optB86b-vdW gives ZrTiNbN3 (P3m1) (+5.4% shear strain between [11-20] and [0001]) a density of states within about 0.2 eV of the Fermi level of 0.404 states/eV per atom.
MS2 predicts that CuInSn (I4mm) (at 2 GPa) (remark: doubtful) has a density of states within about 0.2 eV of the Fermi level of 0.464 states/eV per atom and a mean Fermi velocity of 9.610 10⁵ m/s.
PET-OMat-S (machine-learned potential) predicts that PdPt3Ge4 (Pm) has a formation energy of -0.47 eV per atom.
PW91 gives CaLi2Si2 (I4/mmm) (at 6 GPa) a density of states within about 0.2 eV of the Fermi level of 0.280 states/eV per atom.
LDA predicts that RbTiOSe (Pmm2) has a magnetic moment of 0.25 μB per atom.
PBE0 gives ScGaN2 (P3m1) (on the lattice of ScAlN2) a computed smallest direct gap of 4.362 eV.
PBE predicts that LaLuO3 (P3m1) (+4.5% shear strain between [0001] and [1-100]) has a computed smallest direct gap of 4.432 eV. As measured, LaLuO3 (Pnma) has an optical gap of 5.6 eV (at an unstated temperature, on a single crystal).
LDA predicts that K2GeF6 (P-3m1) (+1.5% uniaxial strain along [0001], other dimensions held) has a computed band gap of 6.15 eV.